Simulation summary

According to HISS, the (010) PtNi5Al6 surface (space group Cmmm, orthorhombic) (6.2 Å film) has a vacuum work function of 4.90 eV.
At the HSE06 level, a neutral gallium vacancy defect (Vac(Ga)) in HgGaAlS3Se (space group P1, triclinic) (35-atom cell, from the pure elements) (remark: doubtful: it includes the strain energy of another functional's geometry) shows an E_f of 4.90 eV.
According to rVV10, a 2D slab of Pt3SeS5 (space group Cm, monoclinic) (1 layer) (remark: doubtful) has an electron affinity of 4.61 eV.
At the r2SCAN+D3(BJ)-ATM level, the neutral hafnium self-interstitial (Hf(i)) in Hf3GaC (space group Cmcm, orthorhombic) (30-atom cell, from the pure elements) shows an E_f of 5.84 eV.
At the PET-MAD-S 1.6 (machine-learned potential) level, In2Ga2BNP4 (space group Cm, monoclinic) shows a B0 of 90 GPa.
According to r2SCAN, the (10-10) La3Pt2In3 surface (space group P-62m, hexagonal) (13.5 Å film) has a vacuum work function of 2.82 eV.
According to r2SCAN, a (001) surface slab of Pb3S2Br2 (about 8 Å thick (on the ordered crystal's own axes), with I for the outermost Br) has a VBM depth below vacuum of 5.61 eV.
At the r2SCAN+D3(BJ) level, a 2D slab of YHBrI (space group P63mc, hexagonal) (4 layers) shows a calculated band gap of 3.18 eV.
At the PBEsol level, the (101) Ca5Pd4Ag surface (space group P4/mmm, tetragonal) (3.4 Å film) (remark: doubtful) shows a N(E) within ~0.2 eV of EF of 0.520 states/eV per atom.
At the r2SCAN level, Fe5Ir (space group Cmmm) shows a lattice parameter a of 4.121 angstrom, a unit-cell edge length b of 8.756 angstrom, a c lattice constant of 4.106 angstrom, a ρ of 10.57 g/cm³, a nearest-neighbor distance averaged over all atoms of 2.505 angstrom and a shortest interatomic distance d_min of 2.491 angstrom.
At the r2SCAN level, a silicon substitutional on germanium (Si(Ge)) in TaNbGe (space group Pnma, orthorhombic) (1 in 8) shows a lattice parameter a of 6.795 angstrom, a unit-cell edge length b of 3.538 angstrom, a c lattice constant of 8.459 angstrom, an average distance from the dopant site to its 9 nearest neighbors of 2.682 angstrom and a lattice volume change on a per-atom basis of -0.448 %.
At the WC level, a (0001) surface slab of calcium metal (about 13 Å thick) shows a vacuum work function of 2.80 eV.
At the SevenNet-l3i5+D3(BJ) (machine-learned potential) level, the (100) orthorhombic inverse perovskite Sr3SiO surface (7.1 Å film) shows an E_surf of 0.56 J/m^2.
At the HSE06 level, the (010) Cd2OS surface (space group Cm, monoclinic) (9.7 Å film) shows a VBM depth below vacuum of 6.34 eV.
At the HSEsol level, the (001) AuInTe2 surface (space group I-42m, tetragonal) (6.9 Å film) (remark: doubtful: it includes the strain energy of another functional's geometry) shows an E_surf of 0.07 J/m^2.
According to rVV10, Hf2SnSSe5 (space group Cm, monoclinic) has a formation enthalpy of -0.96 eV atom⁻¹.
At the r2SCAN level, the (110) Mn3FeNi2 surface (space group P4/mmm, tetragonal) (4.0 Å film) shows a calculated band gap of 0.00 eV.
At the PET-OMAD-S (machine-learned potential) level, the (010) BaIn2Ga surface (space group Amm2, orthorhombic) (7.6 Å film) shows an E_surf of 0.44 J/m^2.
At the HSE06 level, silver aluminum diselenide (space group R-3m, rhombohedral) shows a calculated min. direct gap of 2.246 eV. As measured, AgAlSe2 (I-42d) has a band gap of 2.55 eV.
At the LC-ωPBE level, an iron substitutional on indium (Fe(In)) in chalcopyrite copper indium disulfide (space group I-42d, tetragonal) (1 in 8) shows a calculated largest Eg near the Fermi energy of 5.686 eV, a calculated gap between the highest occupied and lowest unoccupied levels of 5.686 eV, a net μ_spin per cell of 5 Bohr magnetons and a max. atomic spin moment ms of 3.937 Bohr magnetons. In the lab, undoped CuInS2 (I-42d) shows a band gap of 1.57 eV.
At the r2SCAN+D3(BJ) level, ordered Sn0.25Ge0.75P (space group C2/m, monoclinic) shows a ρ of 4.191 g/cm³, a nearest-neighbor distance averaged over all atoms of 2.360 angstrom, a lattice parameter a of 12.81 angstrom, a unit-cell edge length b of 7.394 angstrom, a c lattice constant of 8.823 angstrom and a β angle of the conventional unit cell of 119.1 degrees.
According to HSE06, a neutral sulfur vacancy defect (Vac(S)) (next to 2 Hf and 1 Mo) in SnHf2MoS8 (space group C2/m, monoclinic) (24-atom cell) has a N(E) within ~0.4 eV of EF of 0.250 states/eV per atom.
According to optB88-vdW, an aluminum substitutional on indium (Al(In)) in Ba4ZnIn2 (space group I4/mmm, tetragonal) (1 in 8) has a N(E) within ~0.4 eV of EF of 0.923 states/eV per atom.
According to HSE06, Cs2CaZn2S4 (space group C2/m, monoclinic) has a lattice parameter a of 15.60 angstrom, a unit-cell edge length b of 4.062 angstrom, a c lattice constant of 8.096 angstrom, a ρ of 3.855 g/cm³, a nearest-neighbor distance averaged over all atoms of 2.651 angstrom and a β angle of the conventional unit cell of 108.5 degrees.